At the PBE+D3(BJ) level, an isolated sheet of Ga2TeSe (2L, θ = 180°, Te atop Ga) shows a binding energy of the two layers of 0.297 J/m².
According to MACE-MPA-0 (machine-learned potential), tetragonal AgAu [#123] (periodic 1/1 multilayer) has a volume of 18 Å³ per atom.
At the LDA level, an isolated sheet of BiSbSTe2 shows a calculated smallest direct gap of 1.085 eV.
At the PBEsol level, monoclinic HfZrTi2Si2Ge2 [#6] (periodic 2/2 multilayer) shows an energy of formation of -0.8 eV per atom.
According to PBEsol, α-zirconium [#194] has a volume of 22 Å³ per atom. Experiment gives it a volume of 23.28 Å³/atom (diffraction).
According to LDA, SrPd2AsSb [I4mm] has a density of states within about 0.4 eV of the Fermi level of 0.417 states/eV per atom.
According to r2SCAN+D3(BJ), an isolated sheet of SnS2 (tin(IV) sulfide) (two monolayers stacked with a 180° twist, sulfur above deeper-lying sulfur) has an ionization potential of 7.1 eV.
According to PET-OMAD-S+D3(BJ) (machine-learned potential), trigonal LiGaSe2 (lithium selenogallate) [#164] has a volume of 18 Å³ per atom. As measured, LiGaSe2 (Pna21) has a volume of 22.98 Å³/atom (diffraction).